Within PBE+D3(BJ), the aluminum scandium oxide AlScO₃ (space group P3m1) is found to have a calculated min. direct gap of 3.576 eV.
Si₃C₂ (space group Imm2) was studied in GFN1-xTB (tight binding), where its DOS near EF (about ±0.2 eV) equals 0.192 states/eV per atom.
A sheet of MoSSe (-1% biaxial strain in its plane) was studied in Stillinger-Weber (force field), where its E_strained − E_unstrained equals 2.479 meV atom⁻¹ and its average in-plane stress (tensile positive) equals -1.351 N/m.
the strontium indium niobium nitride Sr₂InNbN₄ (space group C2/m) was studied in PBE, where its a equals 11.72 Å, its lattice parameter b equals 3.324 Å, its unit-cell edge length c equals 6.026 Å, its crystallographic density Dx equals 6.288 g/cm³, its average distance from each atom to its closest neighbor equals 2.294 Å and its cell angle beta (conventional cell) equals 98.86 deg.
the niobium tungsten silicide NbW₃Si₈ (space group Cmmm) was studied in PBEsol, where its a equals 4.549 Å, its lattice parameter b equals 7.903 Å, its unit-cell edge length c equals 9.089 Å, its crystallographic density Dx equals 8.833 g/cm³, its average distance from each atom to its closest neighbor equals 2.616 Å and its min. Si–1NN distance equals 2.604 Å.
Within GFN1-xTB (tight binding), Al₄PAs₃ (space group Pmm2) (+2% biaxial strain in the (001) plane) is found to have an E_strained − E_unstrained of 4.256 meV atom⁻¹ and an average of the two in-plane principal stresses (tension taken as positive) of 1.533 GPa.
TiB2 (space group P6/mmm) (at 16 GPa) was studied in r2SCAN, where its volume equals 8.1 Å3/atom. Measurements on TiB2 (P6/mmm) at ambient pressure find a volume of 8.55 Å³/atom (diffraction).
Within PBEsol, PbZr3O4Cl6 (space group Fm-3m) (at 12 GPa) (remark: doubtful) is found to have a direction-averaged hole mass mh (harmonic mean) of 1.592 m₀.
Within SCAN, the tin hydride SnH (space group P4₂/mmc) is found to have a DOS near EF (about ±0.2 eV) of 0.279 states/eV per atom and a mean Fermi speed of 12.62 10⁵ m/s.
the gallium aluminum phosphide GaAlP₂ (space group R3m) was studied in PBE, where its volume equals 20.9 Å3/atom.
Ba2CaOsO6 (space group Fm-3m) (at 6 GPa) was studied in LDA, where its magnetization M equals 0.07 Bohr magnetons per atom.
intermetallic Hf₄CoCu (space group C2/m) was studied in MACE-MPA-0 (machine-learned potential), where its volume equals 18.3 Å3/atom.
AuBiTe₂O₈ (space group P2) was studied in HSE06 (remark: doubtful: the cell's symmetry or starting geometry may have kept it from a lower structure), where its calculated min. direct gap equals 2.059 eV.
Within LDA, cubic lutetium dihydride is found to have an elastic stiffness c44 of 84.34 GPa, a Poisson's ratio (Hill) of 0.241, a longitudinal sound speed in the polycrystalline material of 4.406 km/s, a transverse acoustic velocity vT in polycrystalline form of 2.575 km/s and a Debye temperature ΘD from the average sound velocity of 396.4 K. Experimentally, it has a Debye temperature of 361 K.
intermetallic Mo₂Fe (space group Fmmm) (+2% uniaxial strain along [001]) was studied in PET-OMat-S (machine-learned potential), where its volume equals 14.5 Å3/atom.
InGe₂TaTe₈ (space group Cm) (+1.5% uniaxial strain along [010]) was studied in PBE+D3(BJ), where its volume equals 28.4 Å3/atom.
the cadmium zinc sulfide CdZn₃S₄ (space group P3m1) was studied in PBE, where its volume equals 21.5 Å3/atom.
the tantalum tin sulfide TaSnS₄ (space group P2/m) was studied in r2SCAN+rVV10 (remark: doubtful: it includes the strain energy of another functional's geometry), where its formation energy from the elements equals -0.87 eV per atom.
Within PBE+D3(BJ), the zinc tin oxide ZnSnO₂ (space group P4/nmm) is found to have an average electron effective mass of 0.37 m₀.
Within WC, YInN2 (space group R-3m) is found to have a direction-averaged hole mass mh (harmonic mean) of 0.597 m₀.
Within r2SCAN, Sr3Zr2HfO9 (space group P4/mmm) is found to have a crystallographic density Dx of 6.008 g/cm³, an average distance from each atom to its closest neighbor of 2.234 Å, an a of 4.135 Å, a unit-cell edge length c of 12.41 Å and a Hf-site bond length averaged over the 6 nearest neighbours of 2.061 Å.
intermetallic MnFePt₆ (space group P4/mmm) was studied in PET-OMat-S (machine-learned potential), where its GH equals 77.16 GPa, its VRH Young's modulus equals 204.6 GPa, its elastic stiffness c11 equals 318.7 GPa, its elastic stiffness c12 equals 109.7 GPa, its elastic stiffness c13 equals 160.8 GPa and its elastic stiffness c33 equals 262.7 GPa.
Within non-SCC DFTB+LJ (tight binding), boron nitride (space group P6₃/mmc) (-1% biaxial strain in the (0001) plane) is found to have a calculated band gap of 3.50 eV. Measurements on unstrained BN (hexagonal, P63/mmc) find a band gap of 5.9 eV.
A sheet of aurous sulfate was studied in PBE+D3(BJ)-ATM, where its mean in-plane stiffness (2D Young's modulus) equals 27.52 N/m.